Calculated properties

| formula | space group | experimental value | theory | remark | result |
|---|---|---|---|---|---|
| WTe2 | Pmn21 | - | SCAN | the same as without the splitting, since it is a metal in SCAN | maximum Gamma-point phonon wavenumber with the LO-TO correction 242 cm⁻¹ |
| hexagonal WC | P-6m2 | C33 972 GPa (single crystal, ultrasonic pulse-echo), C44 328 GPa (single crystal, ultrasonic pulse-echo) | r2SCANh | - | elastic stiffness coefficient c33 1042 GPa; elastic stiffness coefficient c44 332 GPa; elastic stiffness coefficient c66 258 GPa |